With DFT-PBE, we obtain for ordered NiS₀.₅Se₀.₅ in R3̄m a density of states within about 0.2 eV of the Fermi energy of 0.633 states/eV per atom and a ⟨v_F⟩ of 4.964 10⁵ m/s.
Experiment gives AlTaO4 (C2/m) a volume of 11.73 Å³/atom (diffraction). With MACE-MPA-0 (machine-learned potential), we obtain for the aluminum tantalum oxide AlTaO₄ in P4̄m2 a mean atomic volume of 10.2 Å^3/atom.
With DFT-PBEsol, we obtain for intermetallic BaSrBi in Imm2 an E_f of -0.80 eV per atom.
With DFT-PBE, we obtain for intermetallic Fe₁₄CoNi in Cmmm (remark: doubtful: it includes the strain energy of another functional's geometry) an E_f of 0.00 eV per atom.
Calculations on Hf2MoWFe8 in P3m1 with DFT (LDA) (remark: doubtful: it includes the strain energy of another functional's geometry) yield an E_f of -0.27 eV per atom.
With DFT-PBEsol, we obtain for WGe2 in I4/mmm (+1.5% uniaxial strain along [001]) a mean strain normal to the load axis of -0.297 %.
Calculations on ordered Ge₀.₂₅Si₀.₇₅O₂ in Immm (at 2 GPa) with rigid-ion Morse (force field) yield a frequency of the lowest Γ-point optical mode (negative values denote imaginary frequencies) of 201.4 cm-1.
As measured, Al2Au (Fm-3m) has a volume of 18.00 Å³/atom (diffraction). With DFT-PBEsol, we obtain for fluorite-type Al₂Au a mean atomic volume of 18.1 Å^3/atom.
Calculations on Al₅As₆In₂P in Cm (+1.8% shear strain between [100] and [010]) with PET-OMAD-S+D3(BJ) (machine-learned potential) yield a strain energy E_s of 0.582 meV atom⁻¹ and a shearing stress (τ) of 0.449 GPa.
Experiment gives IK (Fm-3m) a band gap of 6.3 eV (direct). With GW (G₀W₀@PBE), we obtain for B1 IK a computed minimum direct energy gap of 6.007 eV.
Calculations on NbNiAl2 in I-4m2 (on the lattice of NbRuAl2) with DFT-PBE yield a magnetization M of 0.00 μB/atom.
With DFT-HSE06, we obtain for TlSe-type In₀.₅Ga₀.₅Se (+1.5% biaxial strain in the (110) plane, other dimensions held) a computed minimum direct energy gap of 0.430 eV.
With DFT-PBEsol, we obtain for CoRuAl2 in Fm-3m a computed band-gap energy of 0.00 eV.
With DFT-PBE, we obtain for ordered Mg₀.₅Zn₀.₅O in Cm (+1.5% uniaxial strain along [100], other dimensions held) a direction-averaged hole mass m_h (harmonic mean) of 0.848 m₀, a strain energy E_s of 1.319 meV atom⁻¹ and a uniaxial stress σ (positive in tension) of 2.573 GPa.
Calculations on the magnesium cobalt oxide MgCoO₂ in Cm (-0.5% biaxial strain in the (100) plane) with DFT-PBE yield a magnetization M of 0.00 μB/atom.
With DFT-PBE, we obtain for In3AlO6 in R3 (+3.6% shear strain between [1-100] and [0001]) a CBM effective mass of 0.19 m₀.
Calculations on the scandium gallium oxide ScGaO₃ in Pnma (-1.5% uniaxial strain along [001]) with DFT-PBE yield a computed minimum direct energy gap of 4.179 eV.
Calculations on B₂NP in P6̄m2 with rev-vdW-DF2 yield a frequency of the lowest Γ-point optical mode (negative values denote imaginary frequencies) of -222.5 cm-1.
With DFT-HSE06, we obtain for In3ScO6 in R3 a computed minimum direct energy gap of 3.805 eV.
Calculations on intermetallic AuNi₃In₂ in P6̄m2 with MACE-MPA-0 (machine-learned potential) yield an elastic tensor component C44 of 31.11 GPa.
In experiments on unstrained BN (h-BN, P63/mmc), the band gap is 6.1 eV. Calculations on BN in Fmm2 (-2% uniaxial strain along [010]) with vdW-DF-cx yield a computed band-gap energy of 2.91 eV.
Calculations on CdHgTe2 in P3m1 (at 1.5 GPa) with DFT-PBEsol yield a unit-cell parameter a of 4.534 angstrom, a c lattice constant of 7.436 angstrom, a mass per unit volume of 7.126 g/cm3, an avg. NN distance r_NN of 2.778 angstrom and a mean bond length between the Hg site and its 4 nearest neighbours of 2.787 angstrom.
Calculations on In3GaAl3As7 in R3m with MACE-MPA-0 (machine-learned potential) yield a Hill-averaged shear modulus G_H of 25.16 GPa, a Hill-averaged Young's modulus of 66.37 GPa, an elastic tensor component C11 of 103.5 GPa, an elastic tensor component C12 of 43.66 GPa, an elastic tensor component C13 of 35.34 GPa and an elastic tensor component C33 of 113.9 GPa.
With DFT-PBEsol, we obtain for the zirconium tungsten nitride ZrWN₂ in P4/mmm a density of states within about 0.2 eV of the Fermi energy of 0.508 states/eV per atom.
With DFT-PBE, we obtain for HfTiN in Cmmm a unit-cell parameter a of 7.033 angstrom, a lattice parameter b of 7.545 angstrom, a c lattice constant of 3.152 angstrom, a mass per unit volume of 9.544 g/cm3 and an avg. NN distance r_NN of 2.140 angstrom.
With DFT-PBE, we obtain for alpha-Br₃CsPb (+3.6% shear strain between [001] and [110]) a strain energy E_s of 0.720 meV atom⁻¹ and a shearing stress (τ) of 0.155 GPa.
With DFT-r2SCAN, we obtain for intermetallic LiMg₂Ag in Fm3̄m (+0.75% uniaxial strain along [111]) a unit-cell parameter a of 6.636 angstrom, a mass per unit volume of 3.714 g/cm3, an avg. NN distance r_NN of 2.868 angstrom, a shortest bond length from Mg to its first coordination sphere of 2.868 angstrom, a longest Mg bond length in the first coordination shell of 2.891 angstrom and a mean strain normal to the load axis of -0.114 %.
Calculations on MoN₂Si in R3̄m with DFT-PBEsol yield a mass per unit volume of 7.169 g/cm3, an avg. NN distance r_NN of 1.996 angstrom, a unit-cell parameter a of 2.768 angstrom, a c lattice constant of 15.92 angstrom and a mean bond length between the Si site and its 6 nearest neighbours of 1.903 angstrom.
Calculations on LiCuS2 in Pnnm (-1.5% biaxial strain in the (010) plane) with DFT-HSE06 yield a computed minimum direct energy gap of 1.779 eV.
Calculations on the tantalum tungsten molybdenum nitride TaWMo₂N₄ in P3m1 (-0.5% uniaxial strain along [0001]) with DFT-PBEsol yield a density of states within about 0.2 eV of the Fermi energy of 0.344 states/eV per atom, a strain energy E_s of 0.657 meV atom⁻¹ and a uniaxial stress σ (positive in tension) of -3.490 GPa.
With PET-OMat-S (machine-learned potential), we obtain for AuH₂NaO₂ in Pm (at 4 GPa) a mean atomic volume of 10.6 Å^3/atom.
With DFT-PBEsol, we obtain for Zr4TaNbMo2N8 in Fmm2 (+2% biaxial strain in the (001) plane) a density of states within about 0.4 eV of the Fermi energy of 0.353 states/eV per atom, a strain energy E_s of 15.70 meV atom⁻¹ and an average in-plane stress (tensile positive) of 11.47 GPa.